With r2SCAN meta-GGA, we obtain for KNa2BP2 in I4/mmm a ΔEf of -0.48 eV atom⁻¹.
With GGA-PBE, we obtain for OH₃F in R3m a ΔEf of -1.30 eV atom⁻¹.
Calculations on K₂CuAs in Cmcm with r2SCAN meta-GGA yield a ΔEf of -0.46 eV atom⁻¹.
With r2SCAN+U, we obtain for orthorhombic FeGaO3 in Pna21 a ΔEf of -1.93 eV atom⁻¹.
With r2SCAN meta-GGA, we obtain for Cs₂PdSb₂ in Cmcm a ΔEf of -0.63 eV atom⁻¹.
Calculations on Si₃O₅F₂ in Ama2 with r2SCAN meta-GGA yield a ΔEf of -3.09 eV atom⁻¹.
Calculations on NiMn2Se4 in C2/m with r2SCAN+rVV10 yield a ΔEf of -0.66 eV atom⁻¹.
With r2SCAN+rVV10, we obtain for BaTl₃InPo₃ in Fmm2 a ΔEf of -0.61 eV atom⁻¹.
With r2SCAN meta-GGA, we obtain for RbInTe₂ in I4/mcm a ΔEf of -0.91 eV atom⁻¹.
Calculations on LiCd2InSe4 in Cm with HSEsol yield a ΔEf of -0.85 eV atom⁻¹.
With r2SCAN meta-GGA, we obtain for Li₃TaS₄ in P6₃mc a ΔEf of -1.35 eV atom⁻¹.
With r2SCAN meta-GGA, we obtain for MoPtAl₆ in Pmn2₁ a ΔEf of -0.33 eV atom⁻¹.
With r2SCAN+U, we obtain for Tl₂MnCl₅ in P4/mmm a ΔEf of -1.24 eV atom⁻¹.
Calculations on Li₂ZnTiO₄ in P2₁ with GGA-PBEsol yield a ΔEf of -2.36 eV atom⁻¹.
With r2SCAN meta-GGA, we obtain for CuHS in P2₁3 a ΔEf of -0.20 eV atom⁻¹.
With HSE06 hybrid DFT, we obtain for LiMgPdSb in F4̄3m a ΔEf of -0.70 eV atom⁻¹.
With r2SCAN meta-GGA, we obtain for Ta₃VOs₂Ge₃ in Ima2 a ΔEf of -0.36 eV atom⁻¹.
With r2SCAN+rVV10, we obtain for NiOBr in Pmmn a ΔEf of -0.76 eV atom⁻¹.
In the lab, YRh2 (Fd-3m) shows a formation enthalpy of -196.2 kJ/mol (powder, direct synthesis calorimetry at 1473 K). With r2SCAN meta-GGA, we obtain for C15 YRh₂ a ΔEf of -0.77 eV atom⁻¹.
Calculations on Li₄BeZnGe₂ in R3m with r2SCAN meta-GGA yield a ΔEf of -0.29 eV atom⁻¹.
With r2SCAN meta-GGA, we obtain for sodium pentafluorotellurate(IV) in Pnma a ΔEf of -2.52 eV atom⁻¹.
As measured, BeB4 (phase not stated) has a formation enthalpy of -20.8 kcal/mol, or -0.18 eV/atom (298 K). With GGA-PBE, we obtain for beryllium tetraboride in Pnnm (ISPIN = 1) a ΔEf of 0.13 eV atom⁻¹.
Calculations on VWC2 in P-6m2 with r2SCAN meta-GGA yield a ΔEf of -0.36 eV atom⁻¹.
Calculations on Ni₂(BO₃)F in Pna2₁ with r2SCAN+U yield a ΔEf of -1.99 eV atom⁻¹.